Relaxed structures from a DFT study of C on O's site in SrBi2Ta2O9 (Cmc21)

They can include metastable forms and reference structures, such as a clean host or a free molecule. Learned potentials proposed many of the starting structures, and made any amorphous part.

A periodic cell (Bi36CO161Sr18Ta36, charge +4), relaxed in r2SCAN with forces of up to 0.12 eV/Å left:
252
Lattice="12.5713 8.3291 0 12.5713 -8.3291 0 0 0 -16.6749" pbc="T T T"
Bi 7.362 -1.24 -16.446
Bi 20.027 1.59 -16.371
Bi 7.633 4.619 -16.397
Bi 17.529 -1.157 -16.273
Bi 17.555 4.355 -16.312
O 2.155 0.065 -15.553
O 10.454 -2.72 -15.504
O 14.712 -2.683 -15.549
O 23.055 0.08 -15.484
O 10.451 2.841 -15.507
O 14.702 2.874 -15.532
O 10.863 -5.532 -15.394
O 14.453 -5.512 -15.39
O 10.838 0.044 -15.412
O 14.271 0.069 -15.399
O 10.874 5.597 -15.403
O 14.254 5.609 -15.412
O 5.581 0.178 -15.348
O 18.817 -2.695 -15.129
O 6.218 -2.604 -15.148
O 18.841 0.118 -15.108
O 18.804 2.9 -15.115
C 5.495 1.145 -14.502
O 8.541 -0.992 -14.188
O 4.319 1.602 -14.19
O 8.598 4.562 -14.167
O 12.71 -7.183 -14.064
O 12.577 -1.606 -14.078
O 16.518 -1.004 -14.147
O 12.565 3.918 -14.072
O 16.504 4.579 -14.081
Ta 14.594 -6.979 -14.042
Sr 12.578 -4.122 -14.027
Ta 10.372 -1.352 -14.039
Ta 14.643 -1.362 -14.018
Sr 12.532 1.377 -13.995
Ta 22.949 1.427 -14.009
O 21.137 1.737 -14.019
Ta 10.438 4.173 -14.012
Ta 14.626 4.166 -14.009
Sr 12.548 6.915 -13.984
Bi 7.507 -4.327 -13.51
Bi 20.082 -1.482 -13.521
Bi 17.571 1.25 -13.505
Bi 4.882 -1.703 -13.4
Bi 7.588 1.31 -13.321
Bi 17.527 -4.168 -13.246
O 14.722 -2.87 -12.785
O 2.262 -0.104 -12.778
O 10.909 -5.597 -12.651
O 10.443 -2.835 -12.744
O 23.098 -0.044 -12.744
O 10.401 2.717 -12.721
O 14.677 2.691 -12.75
O 14.478 -5.636 -12.638
O 14.291 -0.056 -12.609
O 10.776 -0.042 -12.631
O 10.853 5.511 -12.628
O 14.264 5.501 -12.624
O 6.277 -2.91 -12.3
O 18.805 -2.754 -12.287
O 6.291 -0.087 -12.284
O 18.853 -0.051 -12.319
O 18.831 2.686 -12.32
O 6.361 2.832 -12.273
O 8.62 -4.546 -11.361
O 12.625 -3.948 -11.374
O 21.183 -1.682 -11.362
O 16.575 -4.371 -11.308
Ta 10.451 -4.169 -11.261
O 3.939 -1.843 -11.301
O 16.517 1.039 -11.302
O 12.546 1.621 -11.329
O 12.61 7.211 -11.341
Sr 12.576 -6.926 -11.199
Ta 14.635 -4.142 -11.224
Sr 12.536 -1.379 -11.238
Ta 23.034 -1.386 -11.244
O 8.591 1.047 -11.183
Ta 10.469 1.385 -11.206
Ta 14.663 1.383 -11.229
Sr 12.555 4.155 -11.212
Ta 14.643 6.933 -11.219
Bi 20.099 1.541 -10.758
Bi 7.53 -1.234 -10.73
Bi 17.569 -1.19 -10.71
Bi 17.573 4.292 -10.691
Bi 7.573 4.36 -10.667
Bi 5.04 1.541 -10.638
O 10.495 -2.713 -9.969
O 14.66 -2.663 -9.983
O 2.134 0.103 -9.989
O 23.066 0.087 -9.963
O 10.472 2.871 -9.95
O 14.653 2.875 -9.97
O 10.885 -5.488 -9.868
O 10.87 5.629 -9.859
O 14.321 -5.474 -9.849
O 10.875 0.05 -9.84
O 14.249 0.072 -9.836
O 14.258 5.622 -9.828
O 6.291 -2.702 -9.536
O 18.83 -2.667 -9.526
O 6.251 0.072 -9.518
O 18.864 0.1 -9.536
O 6.343 2.871 -9.519
O 18.85 2.851 -9.53
O 8.618 -1.021 -8.555
O 3.975 1.752 -8.57
O 21.193 1.772 -8.553
O 8.623 4.573 -8.556
O 12.601 -7.151 -8.537
Ta 10.465 -6.907 -8.469
O 12.565 -1.626 -8.514
Ta 10.475 -1.376 -8.45
Ta 14.648 -1.35 -8.452
O 16.506 -0.985 -8.54
O 12.557 3.942 -8.513
Ta 14.656 4.182 -8.45
O 16.514 4.536 -8.53
Ta 14.674 -6.927 -8.445
Sr 12.567 -4.149 -8.419
Sr 12.559 1.41 -8.422
Ta 10.484 4.193 -8.445
Sr 12.559 6.971 -8.424
Bi 7.552 -4.318 -7.985
Bi 17.617 -4.292 -7.961
Bi 5.018 -1.562 -7.966
Bi 20.117 -1.522 -7.966
Bi 7.581 1.209 -7.978
Bi 17.587 1.239 -7.987
O 14.675 -2.857 -7.204
O 10.454 -2.848 -7.168
O 2.122 -0.084 -7.198
O 23.049 -0.045 -7.176
O 10.439 2.72 -7.173
O 14.67 2.695 -7.189
O 10.872 -5.588 -7.079
O 14.299 -5.604 -7.061
O 10.858 -0.044 -7.07
O 14.257 -0.049 -7.053
O 10.862 5.527 -7.066
O 14.261 5.505 -7.059
O 6.304 -2.861 -6.774
O 18.856 -2.85 -6.776
O 6.262 -0.065 -6.766
O 18.864 -0.055 -6.771
O 6.319 2.686 -6.789
O 18.829 2.714 -6.773
O 8.616 -4.566 -5.772
O 16.538 -4.498 -5.789
O 3.953 -1.771 -5.765
O 21.185 -1.739 -5.773
O 8.613 0.999 -5.783
O 16.515 1 -5.765
Sr 12.549 -6.934 -5.691
Ta 10.463 -4.174 -5.673
Ta 14.689 -4.146 -5.691
O 12.571 -3.94 -5.725
Ta 23.043 -1.379 -5.676
Ta 10.466 1.383 -5.673
Ta 14.661 1.387 -5.675
O 12.557 1.635 -5.735
Sr 12.558 4.164 -5.651
Ta 14.674 6.92 -5.683
O 12.567 7.201 -5.731
Sr 12.554 -1.395 -5.649
Bi 5.094 1.568 -5.286
Bi 17.606 4.315 -5.26
Bi 7.556 -1.195 -5.205
Bi 17.565 -1.161 -5.236
Bi 20.098 1.584 -5.237
Bi 7.593 4.372 -5.231
O 10.43 -2.711 -4.382
O 14.682 -2.679 -4.418
O 2.121 0.091 -4.419
O 23.007 0.082 -4.375
O 10.432 2.854 -4.395
O 14.696 2.873 -4.415
O 10.856 -5.514 -4.281
O 14.313 -5.495 -4.281
O 10.836 0.051 -4.284
O 14.265 0.072 -4.281
O 10.854 5.609 -4.296
O 14.273 5.62 -4.283
O 6.297 2.924 -4.054
O 6.301 -2.713 -4.019
O 18.88 -2.633 -4.029
O 6.294 0.126 -4.039
O 18.861 0.086 -3.99
O 18.825 2.865 -4.013
O 12.563 -7.197 -2.963
O 12.554 -1.608 -2.987
O 8.601 -0.999 -2.952
O 16.519 -1.01 -2.996
O 21.147 1.782 -2.959
O 12.565 3.929 -2.986
O 8.611 4.57 -3.007
O 16.51 4.578 -2.956
Ta 14.55 -6.934 -2.944
Sr 12.554 -4.125 -2.893
Ta 10.46 -1.365 -2.891
Ta 14.657 -1.351 -2.906
Sr 12.547 1.401 -2.87
Ta 22.982 1.419 -2.894
Ta 10.449 4.187 -2.902
Ta 14.647 4.175 -2.902
Sr 12.545 6.928 -2.902
O 3.926 1.698 -2.783
Bi 17.672 -4.122 -2.588
Bi 4.959 -1.658 -2.552
Bi 7.515 -4.337 -2.463
Bi 20.102 -1.42 -2.534
Bi 7.552 1.244 -2.462
Bi 17.551 1.229 -2.415
O 10.498 -2.845 -1.595
O 14.632 -2.846 -1.648
O 2.074 -0.07 -1.621
O 22.975 -0.055 -1.596
O 10.448 2.72 -1.611
O 14.675 2.701 -1.634
O 10.873 -5.595 -1.511
O 14.231 -5.621 -1.499
O 14.262 -0.051 -1.506
O 10.858 -0.041 -1.504
O 10.855 5.518 -1.507
O 14.211 5.5 -1.514
O 18.892 -2.787 -1.314
O 6.166 -0.034 -1.309
O 6.188 2.692 -1.34
O 6.304 -2.809 -1.234
O 18.883 -0.022 -1.222
O 18.79 2.738 -1.225
Bi 4.492 1.534 -0.674
O 16.504 -4.562 -0.398
O 3.924 -1.797 -0.324
O 8.58 1.011 -0.258
O 8.606 -4.522 -0.222
O 16.509 0.998 -0.23
O 12.568 1.624 -0.179
O 12.533 7.202 -0.183
Sr 12.559 -6.927 -0.116
Ta 10.442 -4.178 -0.118
Ta 14.656 -4.143 -0.149
O 12.597 -3.969 -0.118
O 21.194 -1.829 -0.139
Sr 12.549 -1.39 -0.091
Ta 10.42 1.375 -0.124
Ta 14.643 1.384 -0.12
Sr 12.543 4.131 -0.103
Ta 10.534 6.944 -0.109
Ta 14.674 6.897 -0.142

A periodic cell (Bi36CO161Sr18Ta36, charge -1, atomic moments summing to 0.6 μB), relaxed in r2SCAN:
252
Lattice="12.5713 8.3291 0 12.5713 -8.3291 0 0 0 -16.6749" pbc="T T T"
Bi 7.54 4.312 -16.362
Bi 7.536 -1.217 -16.341
Bi 17.626 -1.247 -16.321
Bi 20.098 1.56 -16.299
Bi 17.583 4.343 -16.321
Bi 4.947 1.558 -16.179
O 10.442 -2.698 -15.523
O 14.681 -2.699 -15.519
O 2.037 0.06 -15.518
O 22.966 0.074 -15.525
O 10.427 2.849 -15.518
O 14.665 2.848 -15.522
O 10.835 -5.502 -15.4
O 14.293 -5.51 -15.374
O 10.865 0.051 -15.402
O 14.256 0.05 -15.401
O 10.835 5.602 -15.404
O 14.246 5.596 -15.405
O 18.908 -2.635 -15.17
O 6.378 2.884 -15.152
O 6.286 -2.689 -15.125
O 6.274 0.063 -15.108
O 18.855 0.108 -15.121
O 18.824 2.879 -15.124
O 12.48 -7.203 -14.105
O 12.56 -1.637 -14.089
O 8.62 -0.987 -14.09
O 16.508 -0.988 -14.093
C 4.035 1.784 -14.054
O 21.153 1.787 -14.119
O 12.549 3.924 -14.088
O 16.5 4.549 -14.116
O 8.604 4.556 -14.057
Ta 14.608 -6.96 -13.987
Sr 12.544 -4.16 -13.997
Ta 10.464 -1.378 -14.01
Ta 14.669 -1.38 -14.013
Sr 12.562 1.397 -13.99
Ta 23.009 1.387 -14.004
Ta 10.444 4.173 -14.01
Ta 14.655 4.174 -14.015
Sr 12.545 6.932 -13.992
Bi 17.514 -4.482 -13.559
Bi 5.029 -1.555 -13.551
Bi 7.527 -4.342 -13.543
Bi 20.108 -1.592 -13.545
Bi 7.561 1.202 -13.536
Bi 17.58 1.214 -13.549
O 10.444 -2.864 -12.748
O 14.662 -2.866 -12.746
O 2.055 -0.099 -12.742
O 22.981 -0.089 -12.736
O 10.443 2.689 -12.742
O 14.662 2.689 -12.75
O 10.841 -5.613 -12.616
O 14.175 -5.617 -12.607
O 10.876 -0.059 -12.619
O 14.248 -0.061 -12.621
O 10.861 5.494 -12.615
O 14.25 5.488 -12.618
O 18.863 -0.068 -12.351
O 6.29 -2.856 -12.343
O 18.854 -2.794 -12.254
O 6.26 -0.074 -12.343
O 6.352 2.725 -12.299
O 18.821 2.698 -12.343
O 16.481 -4.584 -11.362
O 16.51 1.015 -11.355
O 8.597 -4.542 -11.337
O 12.543 -3.914 -11.291
O 3.932 -1.76 -11.345
O 21.189 -1.767 -11.279
O 8.62 0.985 -11.341
O 12.556 1.631 -11.303
O 12.557 7.177 -11.303
Sr 12.535 -6.964 -11.19
Ta 10.446 -4.181 -11.233
Ta 14.634 -4.194 -11.244
Sr 12.562 -1.403 -11.208
Ta 10.468 1.371 -11.231
Ta 14.67 1.367 -11.238
Sr 12.556 4.145 -11.206
Ta 10.455 6.917 -11.224
Ta 14.655 6.91 -11.222
Bi 17.64 -1.26 -10.817
Bi 7.535 -1.216 -10.758
Bi 5.026 1.561 -10.782
Bi 20.086 1.552 -10.773
Bi 7.514 4.334 -10.805
Bi 17.596 4.336 -10.765
O 10.426 -2.695 -9.969
O 14.675 -2.712 -9.964
O 2.099 0.072 -9.965
O 23.029 0.077 -9.96
O 10.437 2.852 -9.959
O 14.678 2.851 -9.969
O 10.85 -5.499 -9.838
O 14.246 -5.505 -9.838
O 14.264 0.047 -9.844
O 10.868 0.052 -9.84
O 10.868 5.594 -9.831
O 14.251 5.598 -9.84
O 6.294 -2.692 -9.563
O 6.26 0.086 -9.569
O 18.872 0.065 -9.578
O 6.287 2.862 -9.564
O 18.822 2.856 -9.57
O 18.819 -2.717 -9.536
O 8.612 -1.002 -8.571
O 3.936 1.765 -8.567
O 21.177 1.762 -8.555
O 16.507 4.548 -8.568
O 12.557 -7.19 -8.523
Ta 14.664 -6.933 -8.459
O 12.552 -1.642 -8.532
Ta 10.462 -1.382 -8.458
Ta 14.675 -1.386 -8.463
O 16.512 -1.017 -8.521
Ta 23.024 1.395 -8.453
O 12.571 3.906 -8.522
Ta 14.662 4.162 -8.452
O 8.615 4.548 -8.493
Sr 12.56 -4.161 -8.431
Sr 12.563 1.387 -8.43
Ta 10.452 4.171 -8.45
Sr 12.56 6.945 -8.426
Bi 7.52 -4.36 -7.978
Bi 17.6 -4.342 -7.999
Bi 5.023 -1.575 -7.981
Bi 20.103 -1.59 -7.99
Bi 7.522 1.211 -7.994
Bi 17.59 1.171 -7.992
O 10.439 -2.864 -7.189
O 14.669 -2.863 -7.184
O 2.106 -0.086 -7.187
O 23.013 -0.086 -7.183
O 10.457 2.686 -7.182
O 14.688 2.684 -7.186
O 10.863 -5.615 -7.062
O 14.262 -5.617 -7.061
O 10.862 -0.065 -7.061
O 14.25 -0.065 -7.066
O 10.88 5.492 -7.059
O 14.263 5.489 -7.062
O 6.284 -2.883 -6.784
O 18.827 -2.876 -6.773
O 6.263 -0.097 -6.795
O 18.864 -0.11 -6.782
O 6.29 2.679 -6.796
O 18.824 2.665 -6.786
O 8.611 -4.558 -5.78
O 16.51 -4.559 -5.777
O 12.561 -3.932 -5.754
O 3.941 -1.777 -5.779
O 21.187 -1.783 -5.776
O 8.614 0.991 -5.775
O 16.509 0.985 -5.787
O 12.566 7.184 -5.75
Sr 12.565 -6.955 -5.654
Ta 10.46 -4.184 -5.68
Ta 14.667 -4.185 -5.678
Sr 12.567 -1.411 -5.658
Ta 10.461 1.366 -5.677
Ta 14.663 1.36 -5.678
O 12.566 1.624 -5.749
Sr 12.564 4.143 -5.653
Ta 10.461 6.919 -5.678
Ta 14.662 6.923 -5.678
Bi 7.537 -1.207 -5.195
Bi 17.593 -1.228 -5.2
Bi 5.018 1.555 -5.212
Bi 20.09 1.557 -5.206
Bi 7.527 4.329 -5.21
Bi 17.586 4.34 -5.193
O 10.464 -2.71 -4.407
O 14.682 -2.706 -4.402
O 2.103 0.072 -4.404
O 23.023 0.072 -4.405
O 10.446 2.845 -4.405
O 14.676 2.845 -4.409
O 10.865 -5.503 -4.287
O 14.26 -5.502 -4.28
O 10.878 0.047 -4.285
O 14.263 0.046 -4.28
O 10.872 5.602 -4.285
O 14.257 5.601 -4.285
O 6.286 -2.682 -3.997
O 18.827 -2.705 -4
O 6.26 0.091 -4.01
O 18.854 0.088 -4.006
O 6.288 2.857 -4.029
O 18.831 2.867 -4.006
O 12.567 -7.177 -2.97
O 12.573 -1.644 -2.974
O 8.627 -1.043 -3.035
O 16.511 -1.012 -2.99
O 3.945 1.757 -3.023
O 21.184 1.766 -3
O 12.56 3.913 -2.973
O 16.509 4.529 -3.007
O 8.615 4.554 -3.008
Ta 10.461 -6.929 -2.903
Ta 14.671 -6.932 -2.896
Sr 12.566 -4.166 -2.871
Ta 10.47 -1.383 -2.901
Ta 14.664 -1.386 -2.894
Sr 12.563 1.394 -2.877
Ta 10.46 4.175 -2.899
Ta 14.663 4.171 -2.899
Sr 12.562 6.953 -2.875
Bi 17.624 -4.352 -2.424
Bi 7.522 -4.347 -2.419
Bi 20.108 -1.554 -2.425
Bi 5.043 -1.54 -2.426
Bi 7.544 1.239 -2.408
Bi 17.583 1.209 -2.41
O 10.473 -2.856 -1.621
O 14.675 -2.865 -1.616
O 2.1 -0.086 -1.628
O 23.04 -0.072 -1.631
O 10.436 2.695 -1.625
O 14.663 2.691 -1.629
O 10.862 -5.605 -1.507
O 14.278 -5.616 -1.493
O 10.866 -0.061 -1.508
O 14.253 -0.064 -1.502
O 10.864 5.49 -1.51
O 14.26 5.491 -1.504
O 6.339 -0.157 -1.274
O 6.392 2.761 -1.269
O 6.281 -2.882 -1.219
O 18.821 -2.843 -1.222
O 18.862 -0.092 -1.221
O 18.826 2.681 -1.224
O 21.186 -1.736 -0.293
O 8.606 -4.532 -0.23
O 16.527 -4.544 -0.179
O 12.573 -3.947 -0.16
O 3.937 -1.756 -0.193
O 8.616 0.989 -0.228
O 16.507 1.026 -0.237
O 12.551 1.633 -0.192
O 12.546 7.176 -0.197
Sr 12.554 -6.954 -0.094
Ta 10.454 -4.184 -0.115
Ta 14.678 -4.184 -0.111
Sr 12.561 -1.413 -0.092
Ta 23.029 -1.397 -0.123
Ta 10.464 1.371 -0.12
Ta 14.663 1.369 -0.119
Sr 12.552 4.154 -0.096
Ta 14.658 6.925 -0.118

A periodic cell (Bi36CO161Sr18Ta36, charge +1, atomic moments summing to 0.6 μB), relaxed in r2SCAN with forces of up to 0.22 eV/Å left:
252
Lattice="12.5713 8.3291 0 12.5713 -8.3291 0 0 0 -16.6749" pbc="T T T"
Bi 7.491 -1.225 -16.408
Bi 17.599 -1.114 -16.443
Bi 7.571 4.347 -16.44
Bi 4.941 1.641 -16.276
Bi 20.127 1.581 -16.311
Bi 17.598 4.34 -16.313
O 10.405 -2.693 -15.531
O 14.652 -2.719 -15.519
O 2.188 0.063 -15.521
O 23.037 0.067 -15.532
O 10.459 2.839 -15.536
O 14.695 2.842 -15.533
O 10.865 -5.498 -15.409
O 14.33 -5.514 -15.408
O 10.886 0.046 -15.417
O 14.296 0.032 -15.399
O 10.889 5.597 -15.423
O 14.276 5.601 -15.407
O 18.87 -2.622 -15.204
O 6.275 0.123 -15.164
O 18.858 0.111 -15.163
O 6.22 3.055 -15.224
O 6.295 -2.67 -15.132
O 18.839 2.868 -15.111
O 8.636 4.577 -14.173
O 12.567 -7.172 -14.072
O 12.536 -1.658 -14.087
O 16.548 -1.153 -14.111
O 8.637 -0.874 -14.081
O 21.197 1.765 -14.147
O 12.575 3.902 -14.106
O 16.512 4.543 -14.114
Ta 10.487 -6.939 -14.024
Sr 12.598 -4.203 -13.986
Ta 10.509 -1.392 -14.023
Ta 14.686 -1.394 -14.017
Ta 2.191 1.38 -14.011
Sr 12.576 1.39 -14.004
Ta 10.465 4.168 -14.035
Ta 14.659 4.162 -14.021
Sr 12.573 6.953 -14.008
Bi 17.563 -3.913 -13.943
C 4.158 1.694 -13.659
Bi 7.585 0.994 -13.585
Bi 7.553 -4.372 -13.523
Bi 5.002 -1.615 -13.522
Bi 20.187 -1.597 -13.522
Bi 17.632 1.173 -13.544
O 5.192 2.165 -13.042
O 10.393 -2.859 -12.756
O 22.994 -0.098 -12.75
O 10.449 2.688 -12.759
O 14.691 2.669 -12.759
O 14.677 -2.873 -12.74
O 1.994 -0.152 -12.748
O 10.844 -5.619 -12.631
O 14.286 -5.606 -12.624
O 10.898 -0.063 -12.631
O 14.272 -0.077 -12.636
O 10.875 5.487 -12.642
O 14.242 5.461 -12.615
O 18.89 -3.032 -12.484
O 18.879 -0.161 -12.352
O 18.848 2.624 -12.35
O 6.278 -2.932 -12.329
O 6.317 -0.203 -12.345
O 3.931 -1.792 -11.351
O 21.177 -1.849 -11.365
O 8.613 0.968 -11.376
Sr 12.569 -6.959 -11.257
O 8.607 -4.589 -11.339
O 12.516 -3.935 -11.322
O 16.513 0.959 -11.315
Ta 10.459 1.358 -11.256
O 12.569 1.617 -11.313
Ta 14.656 6.913 -11.256
O 12.521 7.157 -11.268
Ta 10.471 -4.185 -11.239
Ta 14.708 -4.21 -11.233
Sr 12.569 -1.419 -11.21
Ta 14.66 1.365 -11.242
Sr 12.55 4.133 -11.225
Ta 10.483 6.915 -11.243
O 16.511 -4.568 -11.126
Bi 20.128 1.557 -10.753
Bi 17.583 4.304 -10.755
Bi 7.52 -1.252 -10.735
Bi 17.562 -1.189 -10.731
Bi 7.621 4.381 -10.659
Bi 4.851 1.523 -10.579
O 10.423 -2.708 -9.964
O 14.619 -2.701 -9.973
O 2.124 0.066 -9.981
O 22.974 0.06 -9.97
O 10.432 2.835 -9.984
O 14.677 2.846 -9.979
O 10.85 0.041 -9.853
O 14.249 0.046 -9.852
O 10.839 5.583 -9.855
O 10.852 -5.523 -9.847
O 14.203 -5.522 -9.849
O 14.242 5.586 -9.846
O 6.27 -2.715 -9.555
O 18.871 -2.666 -9.578
O 18.853 0.093 -9.555
O 6.29 2.833 -9.65
O 18.842 2.855 -9.567
O 6.228 0.04 -9.524
O 16.507 -1.025 -8.601
O 3.907 1.757 -8.569
O 8.604 4.525 -8.622
O 16.513 4.521 -8.555
O 12.558 -7.229 -8.546
Ta 14.583 -6.946 -8.457
Sr 12.549 -4.146 -8.454
O 12.549 -1.627 -8.526
Ta 10.452 -1.381 -8.46
Ta 14.649 -1.39 -8.472
O 8.6 -1.011 -8.525
Ta 23.01 1.392 -8.465
O 21.166 1.754 -8.543
O 12.535 3.902 -8.54
Ta 10.484 4.149 -8.461
Ta 14.669 4.172 -8.471
Sr 12.558 1.373 -8.44
Sr 12.546 6.916 -8.44
Bi 7.531 -4.332 -7.981
Bi 17.599 -4.321 -7.983
Bi 5.019 -1.57 -7.976
Bi 20.108 -1.518 -7.957
Bi 7.544 1.182 -7.983
Bi 17.59 1.234 -7.981
O 10.449 -2.869 -7.195
O 14.672 -2.867 -7.203
O 2.092 -0.096 -7.196
O 23.014 -0.094 -7.198
O 10.425 2.679 -7.198
O 14.66 2.682 -7.205
O 10.874 -5.625 -7.077
O 14.24 -5.624 -7.073
O 10.858 -0.062 -7.069
O 14.265 -0.067 -7.075
O 10.835 5.48 -7.074
O 14.25 5.48 -7.073
O 6.297 -2.87 -6.783
O 18.84 -2.865 -6.802
O 6.255 -0.096 -6.775
O 18.855 -0.086 -6.791
O 6.295 2.682 -6.826
O 18.834 2.685 -6.789
O 8.617 -4.563 -5.79
O 16.511 -4.549 -5.835
O 12.565 -3.928 -5.761
O 3.934 -1.79 -5.78
O 21.176 -1.764 -5.782
O 8.605 0.994 -5.794
O 16.513 1.004 -5.786
O 12.554 1.622 -5.761
O 12.554 7.169 -5.763
Ta 10.467 -4.186 -5.688
Ta 14.659 -4.181 -5.689
Sr 12.561 -1.404 -5.665
Ta 10.457 1.363 -5.68
Ta 14.659 1.369 -5.692
Sr 12.559 4.143 -5.656
Ta 10.462 6.926 -5.678
Ta 14.658 6.914 -5.684
Sr 12.554 -6.962 -5.644
Bi 7.536 -1.216 -5.201
Bi 17.58 -1.204 -5.196
Bi 5.027 1.556 -5.23
Bi 20.125 1.575 -5.21
Bi 7.546 4.344 -5.215
Bi 17.586 4.342 -5.204
O 10.452 -2.711 -4.415
O 14.69 -2.707 -4.42
O 2.101 0.066 -4.416
O 23.021 0.073 -4.414
O 10.44 2.849 -4.417
O 14.672 2.848 -4.422
O 10.869 -5.506 -4.295
O 14.27 -5.505 -4.301
O 10.86 0.045 -4.293
O 14.26 0.047 -4.3
O 10.864 5.599 -4.295
O 14.255 5.596 -4.294
O 6.291 -2.69 -4.007
O 18.846 -2.679 -4.023
O 6.259 0.096 -4.018
O 18.866 0.101 -4.021
O 6.29 2.876 -4.046
O 18.84 2.863 -4.009
O 12.57 -7.184 -2.984
O 12.569 -1.638 -2.988
O 8.618 -1.025 -3.007
O 16.518 -1.005 -3.018
O 3.944 1.78 -3.028
O 21.192 1.772 -3.014
O 12.564 3.908 -2.985
O 16.515 4.531 -3.017
O 8.62 4.554 -3.006
Ta 10.47 -6.929 -2.898
Ta 14.673 -6.935 -2.91
Sr 12.564 -4.161 -2.889
Ta 10.465 -1.387 -2.907
Ta 14.668 -1.379 -2.912
Sr 12.567 1.387 -2.886
Ta 10.471 4.171 -2.905
Ta 14.664 4.17 -2.908
Sr 12.57 6.949 -2.879
Bi 17.601 -4.336 -2.457
Bi 20.128 -1.547 -2.471
Bi 17.614 1.264 -2.472
Bi 7.541 -4.334 -2.43
Bi 5.013 -1.564 -2.441
Bi 7.525 1.223 -2.443
O 10.466 -2.863 -1.631
O 14.672 -2.854 -1.636
O 2.123 -0.08 -1.633
O 23.037 -0.086 -1.64
O 10.463 2.691 -1.634
O 14.686 2.687 -1.637
O 10.869 -5.612 -1.507
O 14.264 -5.612 -1.517
O 10.873 -0.064 -1.517
O 14.267 -0.066 -1.515
O 10.883 5.491 -1.517
O 14.264 5.488 -1.518
O 18.851 -2.843 -1.264
O 6.281 -0.124 -1.271
O 18.883 -0.066 -1.276
O 6.314 2.714 -1.275
O 6.302 -2.858 -1.227
O 18.837 2.697 -1.237
O 3.951 -1.8 -0.251
O 21.199 -1.769 -0.252
O 8.611 -4.545 -0.235
O 16.517 -4.517 -0.227
O 12.567 -3.936 -0.179
O 8.617 1.007 -0.237
O 16.522 0.991 -0.246
O 12.587 1.614 -0.194
O 12.586 7.192 -0.193
Sr 12.584 -6.951 -0.083
Ta 10.457 -4.182 -0.121
Ta 14.648 -4.184 -0.132
Sr 12.572 -1.406 -0.115
Ta 10.461 1.36 -0.131
Ta 14.662 1.369 -0.131
Sr 12.573 4.142 -0.106
Ta 10.476 6.921 -0.13
Ta 14.678 6.92 -0.127
